First-principles data

Q: What does MACE-MPA-0+D3(BJ) (machine-learned potential) give for Br4Ge (space group I-42m) (at 6 GPa)?
A: The volume per atom is 26.5 A^3/atom.
Experimentally, Br4Ge (P21/c) at ambient pressure has a volume of 34.68 Å³/atom (93 K, diffraction).

Task: estimate the DFT-PBEsol result for La2LiNbO6 (space group P21/c) (+2.4% biaxial strain in the (001) plane).
Answer: volume per atom 13.0 A^3/atom

Task: estimate the PET-OMat-S (machine-learned potential) result for Co4Ga3V (space group Cmmm) (Cmmm order with 33% unlike pairs).
Answer: volume per atom 12.0 A^3/atom

Task: estimate the rVV10 result for C2H7N3O2 (space group P-1) (+1.2% biaxial strain in the (010) plane).
Answer: volume per atom 7.9 A^3/atom
Measurements on unstrained C2H7N3O2 (P-1) find a volume of 7.98 Å³/atom (293 K, diffraction).

Task: estimate the PET-OMat-S (machine-learned potential) result for AsB7N3P3 (space group Imm2).
Answer: volume per atom 9.4 A^3/atom

Q: What does DFT (LDA) give for zinc-blende MgSe (space group F-43m) (+3% biaxial strain in the (001) plane)?
A: The volume per atom is 25.6 A^3/atom.

Q: What does SevenNet-0 (machine-learned potential) give for CsVCl6 (space group F-43m)?
A: The volume per atom is 34.2 A^3/atom.

Task: estimate the PET-OMat-S (machine-learned potential) result for Se5Sn4TeZn2 (space group P3m1).
Answer: volume per atom 33.8 A^3/atom